First-principles data

| crystal | symmetry | system | functional | remark | result | experiment |
|---|---|---|---|---|---|---|
| barium tin fluoride BaSn2F6 | Immm | - | HSE | - | calculated bandgap energy 4.58 eV | - |
| TiCoAl2 intermetallic | P4/mmm | - | EAM (force field) | - | minimum optical phonon frequency ω_min at the Γ point (imaginary modes negative) 153.1 cm⁻¹ | - |
| Sc3Os3Ge2Si | P-62m | - | SCAN | doubtful: it includes the strain energy of another functional's geometry | ΔEf -0.88 eV atom⁻¹ | - |
| BaInGe | Pnma | - | r²SCAN | doubtful | mean bond length between the In site and its 4 nearest neighbours 2.966 angstrom | - |
| niobium cobalt platinum silicide NbCoPtSi2 | I-4m2 | - | GGA-PBEsol | - | volume 13.8 Å^3/atom | - |
| Mg2CuSn intermetallic | P4/mmm | constrained to the Mg2AuSn lattice | r²SCAN | - | out-of-plane (c-axis) ρλ product 9.806 10⁻¹⁶ Ω m² | - |
| HfMoSe2Te2 | P-6m2 | - | r²SCAN+rVV10 | - | minimum optical phonon frequency ω_min at the Γ point (imaginary modes negative) 18.79 cm⁻¹ | - |
| hafnium titanium nitride Hf2TiN | P63/mmc | - | TM | - | ΔEf -0.93 eV atom⁻¹ | - |
| Pd2AuSn2 intermetallic | P-3m1 | - | r²SCAN | - | minimum optical phonon frequency ω_min at the Γ point (imaginary modes negative) 64.88 cm⁻¹ | - |
| orthorhombic AgCNS | Pnnm | - | GGA-PBEsol | - | unit-cell edge length a 6.886 angstrom; b lattice parameter 11.23 angstrom; c 4.090 angstrom; density 3.485 g/cm^3; mean nearest-neighbour distance 1.534 angstrom; ⟨dNN⟩ for Ag 2.134 angstrom | a = 7.043, b = 11.219, c = 4.083 Å (diffraction, on the paper's own axes); AgCNS (C2/c): density = 3.746 g/cm³ |
| LaRh2Zn3 intermetallic | P6/mmm | +1% axial strain in the [1-100] direction | PET-MAD-S 1.6 (machine-learned potential) | without LO-TO splitting | highest-frequency Γ mode without LO–TO splitting 237 cm⁻¹ | - |
| RbAgSb2S4 | C2 | - | MS2 | doubtful: it includes the strain energy of another functional's geometry | ΔEf -0.42 eV atom⁻¹ | - |